Simulation summary

At the SCAN level, B2GaN2P [I-4m2, no. 119] (biaxial ε_∥ = -1%, (110) plane) shows a V/N of 9 Å³ per atom.
According to DFT-PBEsol, CaO2 [C2/c] (+3% uniaxial strain along [010]) has a V/N of 12 Å³ per atom.
At the DFT-PBEsol level, Cs4TlI4Cl [I4] shows a V/N of 51 Å³ per atom.
At the DFT-PBEsol level, Ag3O4P [P-3m1, no. 164] (+0.5% [11-20] uniaxial strain) shows a V/N of 14 Å³ per atom. As measured, unstrained Ag3O4P (P-43n) has a volume of 13.68 Å³/atom (diffraction).
According to PET-MAD-S 1.6+D3(BJ) (machine-learned potential), AuCuGa2SeTe3 [Cm, no. 8] has a V/N of 27 Å³ per atom.
At the DFT-r2SCAN level, KLaPbF6 [P3] shows a V/N of 16 Å³ per atom.
According to SevenNet-0 (machine-learned potential), Ta2RuCu [Cmmm] (remark: doubtful: it relaxed to a cell whose proportions differ from the given one's by over 8%) has a V/N of 16 Å³ per atom.
According to DFT-r2SCAN, Ga2NP [R3m] (-3% biaxial strain in the (0001) plane) has a V/N of 15 Å³ per atom.
According to DFT-PBEsol, zinc-blende AsB (-2% [001] uniaxial strain) has a V/N of 14 Å³ per atom. Experiment gives unstrained AsB (F-43m) a volume of 13.63 Å³/atom (diffraction).
At the DFT-PBEsol level, AsLaRu2Si [I4mm, no. 107] (pressurized to 4 GPa) shows a V/N of 17 Å³ per atom.
At the PET-OMat-S (machine-learned potential) level, Cu3Si4 [I4/mmm, no. 139] shows a V/N of 14 Å³ per atom.
At the SOGGA level, CdNi4Sb [C2/m, no. 12] shows a V/N of 13 Å³ per atom.
According to DFT (LDA), Li2Na2SeTe [P4mm, no. 99] has a V/N of 22 Å³ per atom.
At the DFT-HSE06 level, As4CdP4Zn3 [P1, no. 1] shows a V/N of 21 Å³ per atom.
According to WC, Ba3Y [Fm-3m] has a V/N of 45 Å³ per atom.
At the DFT-r2SCAN level, LuTaS4 [P2/c] shows a V/N of 21 Å³ per atom.